DFT results

* single Ru atom adsorbed on Ta(100): RPBE (remark: the same calculation in r2SCAN+rVV10 missed its lab check on metal adatoms) Eb of the adatom relative to the free atom (negative = bound) -7.146 eV
* pair of neutral S and Cr atoms in vacuum, lowest-lying state found, measured from the free-atom dissociation limit: scalar-relativistic CCSD(T) (remark: not checked against measurements) V(r = 0.2 Å) 7415.3 eV, V(r = 0.25 Å) 4753.8 eV, V(r = 0.3 Å) 3121.8 eV, V(r = 0.35 Å) 2120.6 eV, V(r = 0.4 Å) 1496.8 eV, V(r = 0.45 Å) 1084.8 eV
* rutile SnO2 (space group P42/mnm), V_O-Ga_Sn pair, ground-state structure at each charge state q: DFT-r2SCAN (remark: not checked against measurements) relaxation volume for q = +1, EF at the VBM -3.9 Å³, relaxation volume (charge state +1, electron reservoir at the CBM) 4.7 Å³, sensitivity of the defect formation energy to biaxial tensile strain in the (001) plane, charge state +1, electron chemical potential at the VBM 81 meV/%, slope of defect formation energy vs. tensile strain, uniaxial stress along [100], charge +1, Fermi level at the valence band edge 16 meV/%
* tetragonal VAl3 (space group I4/mmm), mode I cleavage on (001), D022 structure, cut between atomic planes 2.06 Å apart, with Al outermost on one side and V and Al on the other: PBEsol on rescaled r²SCAN geometries (remark: not checked against measurements; may be of another magnetic state) relaxed cleavage energy (sum over both faces, 1×1 cell) 4.40 J/m2, unrelaxed work of separation (both surfaces combined) 4.58 J/m2, maximum traction under rigid separation (estimated at the r2SCAN peak-traction opening) 28.5 GPa
* hydroxylated (101) face of α-cristobalite SiO2 with 4.9 OH nm⁻² present as single silanols, gain peak (mostly the antisymmetric C-H stretch of CH3 bonded to N; the lower in wavenumber of 2 such) in the infrared difference spectrum (after less before, reacting groups only, field normal to the surface, 20 cm-1 line width) of the step O-H* + HfCp(NMe2)3 → O-Hf(C5H5)(NMe2)2* + HNMe2, 1.6 nm² per periodic cell: r²SCAN+rVV10 (remark: not checked against measurements; the product may have lower forms) IR intensity gain per cell, expressed as a single line of equal peak height 43 km/mol
* hydroxylated β-Ga2O3(010), with 5.8 terminal OH and 5.8 bridging OH per nm², after adsorbing 4.4 HCl per nm², removal of one surface atom as H2O(g), 1.37 nm² cell: rev-vdW-DF2//r²SCAN+rVV10 (remark: not checked against measurements; an upper bound) minimum removal energy over the sites sampled, any ligands coming from the surface 0.60 eV
* Si(111) surface covered with adsorbed hydrogen, reaction H* + H* → H2(g) (recombinative desorption) at two neighbouring top atoms (Si-H and Ge-H), in-plane supercell area 1.15 nm²: rev-vdW-DF2//r²SCAN+rVV10 (remark: r2SCAN+rVV10 missed its lab check on barriers) forward reaction barrier, Ea,fwd 1.88 eV, reverse barrier from the adsorbed products -0.04 eV, ΔE‡_overall, largest rise from any state to a subsequent one, desorption step included 1.97 eV
* InGaZnO4 (space group P2/m), interstitial O, with its cations ordered, net spin 1 μB at charge +1 and 0 μB at charge 0: DFT-HSE06 (remark: from an extrapolated curve; such values missed their lab check) relaxation energy in charge state +1, from the equilibrium geometry of charge state 0 1.20 eV, Huang–Rhys factor S for relaxation in charge state +1 from the geometry of charge state 0 35
* amorphous In-Zn oxide (In:Zn = 5:1), In atom (bonded to 6 O; 2.81 Å from the defect) at interstitial H (charge -1; as a hydroxyl; nearest metals In at 2.7 Å, In at 2.8 Å, In at 2.8 Å, In at 2.8 Å and In at 2.9 Å): DFT-r2SCAN (remark: not checked against measurements; a learned potential made the glass; metals trap two of the electrons, and in HSE06 such forms are almost never as stable as charge +1; includes a lasting rearrangement of the glass; without the cell's charged background, about 0.2 eV higher per unit of positive charge; with the core hole its sign may differ) initial-state In 1s core-level binding energy shift relative to the In average in the defect-free film -0.14 eV, initial-state indium 1s core-electron binding energy minus that of the same atom without the defect 0.11 eV
* ML MoSe2/ML In2S3 vdW heterostructure (In2S3 in the polar α-In2Se3 phase), 2×2 MoSe2 on the octahedral side of a √3×√3 polar layer strained to match, 30° twist, P away from MoSe2: r²SCAN+rVV10 (remark: not checked against measurements; rough, as the gap is nearly or fully closed) valence band maximum relative to the vacuum above (at K in the supercell's folded zone) -5.583 eV, VBM weight on layer 1 from the bottom 0.00 %, VBM weight on layer 2 from the bottom 100 %, vacuum-aligned CBM (top-surface vacuum, supercell Γ) -5.440 eV, fraction of the CBM probability density in layer 1 from the bottom 79 %, fraction of the CBM probability density in layer 2 from the bottom 21 %
* amorphous Si3N4 with 4.3 NH2 and 4.3 NH per nm², carrying the product of N-H* + WF6 → N-WF5* + HF, reaction WF5* + H2 → WHF4* + HF, 1.16 nm² cell: r²SCAN+rVV10 (remark: one patch of a glass that a learned potential made; the precursor's own reaction is doubtful; the slab has a lower form) dTS(W–H) of the bond formed in the reaction 1.98 Å, interatomic H–H distance at the TS for a bond that breaks 0.87 Å, dTS(W–F) of the bond cleaved in the reaction 1.90 Å, lower bound on the saddle-point imaginary frequency 375 1/cm, zero-point energy of the transition state less that of the separated reactants 0.16 eV
* pseudomorphically strained Pd thin film on an adsorbate-free TiN(100) substrate: RPBE (remark: the same calculation in r2SCAN+rVV10 missed its lab check on wetting; this method wrongly makes the bulk metal magnetic) energy change per atom on transferring metal from its unstrained bulk to monolayer 1 (negative when it wets) 0.62 eV, incremental formation energy per atom of layer 2 vs. unstrained bulk metal -0.17 eV, incremental formation energy per atom of layer 3 vs. unstrained bulk metal 0.11 eV, excess surface energy of the monolayer-covered substrate over the bare substrate, bulk-metal reference 1.11 J/m2
* 6-cation-layer rutile (P42/mnm) TiO2(101) slab in vacuum, 2×1 slab, coverage of 1 H2O per 50 Å² on each face: r²SCAN+rVV10 (remark: the same calculation in HSE06 missed its lab check; sensitive to the arrangement of H; the k-mesh can miss a band edge) ionisation potential from the bulk valence band maximum averaged over the two faces 6.43 eV
* reaction [Zn(C3H2O4)(H2O)4] + C3H2O4²⁻ ⇌ [Zn(C3H2O4)2(H2O)]²⁻ + 3 H2O in aqueous solution, ligand, in any protonation state: malonate: LC-ωPBE-D3(BJ)/SMD//B3LYP-D4 with no outer waters (remark: the same calculation in ωB97M-V/SMD missed its lab check; the method's mean absolute error on like measurements is 8.8 log units) base-10 logarithm of the binding constant K at 25 °C 12.2
* tetragonal BaTiO3 with an oxygen vacancy at a 180° domain wall on the (100) plane, epitaxially strained to SrTiO3 (a and b fixed), charge state q = +2, defect at fractional coordinates (0.5, 0, 0.5) of the non-polar parent cell, one defect per 65 Å² of wall: PBEsol on r²SCAN+rVV10 geometries (remark: not checked against measurements; uncorrected for its images' field, which can attract the wall) defect–wall interaction energy, with attraction counted as positive 0.005 eV, magnitude of the defect energy difference between the two domains 0.000 eV
* alpha-Ge, P_Ge-N_Ge pair, at the measured lattice, charge 0, atom: P with 3 Ge at 2.36 Å, part of the defect: HSE06 ΔSCF on r²SCAN geometries (remark: such values missed their lab check, which had only other elements; one k-point can split like atoms by about 0.3 eV) P 2p XPS chemical shift vs. P on the Ge site (q = +1) -1.25 eV
* gaseous Zn(SiH3)⁺, singlet, cation of: (silyl)zinc: ωB97X-D3(BJ) Zn Hirshfeld charge 0.67 e, summed Hirshfeld charge of the atoms in the silyl ligand 0.33 e
* reaction Ni(iPr-amd)2* → Ni(CH3CH(CH3)NC(CH3)NC(CH3)CH3)(iPr-amd)* + H* on Al/Ni-terminated NiAl(110) precovered with 0.6 iPr-amd per nm², 1.64 nm² cell, iPr-amd: N,N'-diisopropylacetamidinate: r²SCAN+rVV10//rev-vdW-DF2 (remark: the same calculation in rev-vdW-DF2 missed its lab check on clean surfaces' barriers) activation energy from the adsorbed reactant 1.08 eV, saddle-point energy with respect to the gaseous reactant -0.06 eV
* gas-phase oxidative-addition pathway from RhCl(PF3)2 + N2H4 to Rh(NH2)2Cl(PF3)2: r²SCAN-D4//ωB97X-D3(BJ) (remark: the same calculation in ωB97M-V missed its lab check on transition metals' reaction enthalpies; a species has a lower, rearranged form; the path may end in a higher isomer of the product; a species is a high-lying triplet, not what would really form) ΔH of reaction at 298 K -42.9 kJ/mol
* tetragonal Hf0.5Zr0.5O2 in P42/nmc with Y at 6.25% and Gd at 6.25% of the cation sites and O vacancies at 3.12% of the O sites for charge neutrality, cell and ions relaxed to zero stress, single Hf14Zr14Y2Gd2O62 SQS cell: DFT (LDA) (remark: not checked against measurements; the tetragonal cell is distorted, and is tetragonal only on average; nearer to cubic than to tetragonal) mean optical dielectric constant 5.24
* the aqueous cleavage of the Si-Cl bond of SiCl2(OH)-Cl by acid hydrolysis with H3O⁺, 3 further explicit waters, etchant at 1 mol/L, associative path: LC-ωPBE-D3(BJ)/SMD//B3LYP-D4 (remark: this method missed its lab check; in ωB97M-V/SMD it lies below a neighboring minimum, so is no barrier from that side; probably too high, as the hydronium must stay beside the bond) free energy of the hydrogen-transfer transition state TS2 with respect to the isolated reactants at 25 °C 67.0 kJ/mol
* one Sr atom on free-standing monolayer 1T-SnS2 with one S vacancy in the upper face, where it lands from above: r²SCAN+rVV10 Bader charge of Sr 1.53 e, site-projected moment of Sr (Hirshfeld scheme) 0.00 μB, total spin magnetic moment 0 μB, shortest Sr-S distance 2.82 Å, shortest Sr-Sn distance 3.12 Å
* the gas-phase dissociative ionization e⁻ + BCl2(PH3) → BCl2 + PH3⁺ + 2 e⁻: PBE0-D3(BJ)//ωB97X-D3(BJ) (remark: not checked against measurements) thermochemical reaction threshold ΔE(0 K) 10.74 eV
* HfIr3 (space group Pm-3m): DFT-PBEsol lattice constant a 3.924 Å [measured: a = 3.933 Å]
* Si(111) terminated with one H per outermost Si atom, etch step (*Si)SiH2F + HF(g) → *SiH + SiH2F2(g) (HF breaking the last Si-Si back bond), 1.15 nm² slab cell: transition-state theory on ωB97M-V//r²SCAN+rVV10 (remark: r2SCAN+rVV10 missed its lab check on barriers) log10 r (r in s⁻¹ per free site) from the gas phase at 1 Torr, 25 °C -17.9, log10 r (r in s⁻¹ per free site) from the gas phase at 1 Torr, 250 °C -9.2, log10 r (r in s⁻¹ per free site) from the gas phase at 1 Torr, 600 °C -4.4, base-10 logarithm of the forward rate constant in s⁻¹ at 25 °C, with the adsorbed state as the initial state -13.0, base-10 logarithm of the forward rate constant in s⁻¹ at 250 °C, with the adsorbed state as the initial state -2.5, base-10 logarithm of the forward rate constant in s⁻¹ at 600 °C, with the adsorbed state as the initial state 3.1
* gas-phase dissociative electron attachment e⁻ + Ir(acac)(C4H6) → Ir(C4H6) + acac⁻, acac: acetylacetonato, ligand: butadiene: r²SCAN-D4//ωB97X-D3(BJ) (remark: not checked against measurements) thermochemical reaction threshold ΔE(0 K) 2.45 eV
* amorphous Al2O3 with a surface OH density of 7.2 nm⁻², O atom (bonded to H and C; accepting an H bond from O, donating an H bond to O) of intact adsorbed acetylacetone (enol), areal coverage of 0.90 per square nanometer: r²SCAN+rVV10 (remark: one small patch, and a learned potential made the glass; the surface is metastable, as it has a lower form) d_O-H 1.01 Å, d_O-C 1.31 Å, H···acceptor distance of the hydrogen bond accepted from O 1.97 Å, H···O hydrogen-bond length (as donor) 1.58 Å, z coordinate relative to the highest non-hydrogen atom of the slab without adsorbate 0.2 Å
* a-In–Ga–Zn–O with cation ratio In:Ga:Zn = 3:1:2, O atom (neighbours Zn at 2.01 Å (which has 4 O), Zn at 2.04 Å (4 O), In at 2.12 Å (5 O), In at 2.26 Å (6 O); H at 2.17 Å; 2.17 Å from the defect) at interstitial H (charge 0; as H on metal; nearest metals Zn at 1.8 Å, In at 2.3 Å, In at 2.8 Å, Zn at 3.0 Å and Ga at 3.1 Å): DFT-r2SCAN (remark: a learned potential made the glass; the structure isn't a minimum in HSE06; this form is never the stable one in HSE06) site-projected s spin magnetisation (PAW sphere) 0.007 electrons, p-projected spin density integrated over the atomic PAW sphere 0.146 electrons
* elementary step MoBr2* → MoBr* + Br* on β-Mo2N(001) (Mo/N termination): rev-vdW-DF2 (remark: this method missed its lab check) activation energy from the adsorbed reactant 0.38 eV
* anatase phase of TiO2, I41/amd structure, constrained to the LaNiO3 lattice in the (001) film plane: DD-PBE0 on r²SCAN+rVV10 geometries (remark: not checked against measurements) calculated band gap 3.4 eV
* BaTiO3(001) thin-film capacitor (polar tetragonal P4mm phase) with Co-terminated CoAl(001) electrodes at zero bias (short circuit), film: 17 cation layers, termination: TiO2, electrodes: CoAl (CsCl prototype) strained to the film, model: abrupt single-domain: r²SCAN+rVV10 (remark: not checked against measurements; carriers spilled into the film in r2SCAN+rVV10, so barriers and fields reflect a pinned band edge, not the interface) out-of-plane internal field E_int in the film (positive if parallel to the polarization) -1.8 MV/cm
* bare Ru(0001) surface relative to amorphous HfO2 with 6.7 OH nm⁻², initial uptake of HfI4 with no inhibitor, at 10 Pa precursor: transition-state theory on optB88-vdW//r²SCAN+rVV10 (no better than guessing on published processes) (remark: r2SCAN+rVV10 missed its lab check on sticking probabilities; first steps on ideal surfaces, not a film's selectivity; one patch of a glass that a learned potential made; this approach missed its lab check on selectivity; uptake on HfO2 may be too high; uptake on Ru(0001) may be too high) lg of the substrate-to-substrate uptake rate ratio, Ru(0001) divided by HfO2, T = 150 °C 0.0, lg of the substrate-to-substrate uptake rate ratio, Ru(0001) divided by HfO2, T = 250 °C 0.0, lg of the substrate-to-substrate uptake rate ratio, Ru(0001) divided by HfO2, T = 350 °C 0.0